First-principles data

FeNaNiO3 (P3m1)
functional: r²SCAN
energy of formation: -1.5 eV per atom

LiMg2Tl (Fm-3m)
functional: r²SCAN
volume: 21 Å³ per atom
lab value: volume 19.97 Å³/atom (diffraction)

Cs2InKSb2 (Ibam)
functional: PBE
calculated least direct gap: 0.80 eV

N2O2PTa (Cc)
functional: r2SCAN+rVV10
volume: 9 Å³ per atom

MgO4V2 (Ama2)
functional: r2SCAN+U
volume: 10 Å³ per atom
lab value: MgO4V2 (Fd-3m): volume 10.66 Å³/atom (diffraction)

IrMn2P2 (P4_2/nmc)
functional: r²SCAN
largest atomic moment: 3.43 μB
magnetisation: 0.00 T
size of the spin polarisation at Fermi level: 0.0 %
lead of parallel spins over the best other order: -74.3 meV per magnetic atom

La2ZnO4 (I4/mmm)
functional: HSE06
calculated least direct gap: 2.97 eV
density: 6.62 g/cm³
energy above competing phases: 94 meV/atom

CsH2O7ScSi2 (P2_1)
functional: r2SCAN+rVV10
density: 3.38 g/cm³
energy above competing phases: 45 meV/atom
cohesive energy: 5.67 eV/atom